crystal	space group	system	theory	calculated smallest direct gap [eV]	lab value
SnGe3SSe3	R3m	-	r²SCAN+rVV10	0.387	-
SnMgAs2	R3m, #160	(11-20) facet, 4.3 Å film	RPBE	1.259	-
SnSi2O6	C2/c, #15	(001) facet, 10.2 Å film	GGA-PBE	1.442	-
PbSnSTe	R3m, #160	(11-20) facet, 8.8 Å film	r²SCAN	1.288	-
WSSe	P3m1, #156	nanosheet, 3 layers	PBE+D3(BJ)	0.598	WSSe (alloy, P63/mmc): optical gap = 1.77 eV (1 layer, micro-photoluminescence peak)
monoclinic HfO2	P21/c	-	GGA-PBE	4.154	smallest direct gap = 5.61 eV (monoclinic, powder, 300 K, diffuse reflectance)
sodium iodide	Fm-3m, #225	(110) facet, 4.5 Å film	GGA-PBE	3.486	bulk NaI (Fm-3m): band gap = 5.86 eV
cuprite copper(I) oxide	-	(111) facet, 12.2 Å film	PBE0+D3(BJ)	2.581	bulk Cu2O (Pn-3m): band gap = 2.2 eV (0 K)